Calculated properties

Calculations on a (010)-oriented Ni1 Rh4 Zn1 surface (C2/m) (film thickness 11.8 Å) with r2SCAN yield a work function of 4.25 eV.
With r2SCAN, we obtain for the (110) surface of NiAlGe (F-43m) (3.9 Å film) (remark: doubtful) a work function of 4.73 eV.
Calculations on a (100)-oriented Ag1 Ca6 Ga5 surface (Cmmm) (film thickness 7.7 Å) with LDA (remark: doubtful: the cells may differ in a second way, such as a distortion that only some of them made, so their differences needn't come from the stated change) yield a work function of 3.53 eV.
Calculations on a (11-20)-oriented Ba2 Ga1 Pt1 surface (R3m) (film thickness 9.0 Å) with r²SCAN+D3(BJ)-ATM yield a work function of 2.52 eV.
With HSE06, we obtain for a (110)-oriented Pd3 Te2 surface (Cmcm) (film thickness 14.8 Å) a work function of 4.83 eV.
Calculations on the (10-10) surface of Ti6ZnTe2 (P-62m) (18.3 Å film) with optB86b-vdW yield a work function of 3.83 eV.
Calculations on the (001) surface of AgCu4 (C2/m) (4.1 Å film) with MS1 yield a work function of 4.25 eV.
Calculations on a (001)-oriented Ca2 N2 Rh1 surface (I4/mmm) (film thickness 12.2 Å) with r2SCAN yield a work function of 2.54 eV.
Calculations on a neutral sulfur vacancy defect (next to 2 Sn and 1 Ti) in a sheet of S8 Sn2 Ta1 Ti1 (36-atom simulation cell) with HISS+SOC yield a work function of 5.79 eV.
With r2SCAN, we obtain for a (101)-oriented Nb2 Pd1 Zr2 surface (I4/mmm) (film thickness 9.8 Å) a work function of 3.23 eV.
With PBEsol, we obtain for a (010)-oriented Au6 Sc1 Zr2 surface (C2/m) (film thickness 23.0 Å) a work function of 4.51 eV.
With HSE06+D3(BJ), we obtain for a 2D form of Se2 Ta1 (R-3m) (2 layers thick) a work function of 4.75 eV. Measurements on Se2 Ta1 (P63/mmc) find a work function of 5.5 eV (film, 4 layers, in-situ ultraviolet photoemission).
Calculations on a (100) surface slab of Rh2 Zr1 (ca. 11 Å thick, outermost rhodium exchanged for ruthenium) with r2SCAN yield a work function of 3.90 eV.
With r2SCAN, we obtain for a 2D form of Mo2 O8 W1 (P-3m1) (2 layers thick) a work function of 5.98 eV.
With HSE06, we obtain for the (10-10) surface of Ti3Co2Au3 (P-62m) (11.8 Å film) a work function of 4.00 eV.
With HSE06, we obtain for the (001) surface of Ta2Al (I41/amd) (19.4 Å film) a work function of 4.59 eV.
Calculations on a 2D form of F1 Ti1 (R-3m) (number of layers: 1) with HSE06+D3(BJ) (remark: doubtful) yield a work function of 3.79 eV.
With PBEsol, we obtain for the (001) surface of ScAu4 (I4/m) (6.0 Å film) a work function of 4.36 eV.
With BEEF-vdW, we obtain for a (110)-oriented Cu4 Rh1 Zn5 surface (P4/mmm) (film thickness 8.3 Å) a work function of 4.82 eV.
With HSE06, we obtain for a (101)-oriented Ge4 Ni1 surface (P4/nbm) (film thickness 7.6 Å) a work function of 4.41 eV.
Calculations on the (100) surface of Au5Cu (Cmmm) (9.8 Å film) with HSE12s yield a work function of 4.80 eV.
Calculations on the (001) surface of PtAu8 (I4/mmm) (8.1 Å film) with PBEsol yield a work function of 5.24 eV.
Calculations on a 2D form of Mo2 Se6 Ta1 (Cm) (number of layers: 1) with vdW-DF2 yield a work function of 5.63 eV.
With HSE06, we obtain for the (10-10) surface of Ti2Co3Ge (P63/mmc) (12.5 Å film) a work function of 4.08 eV.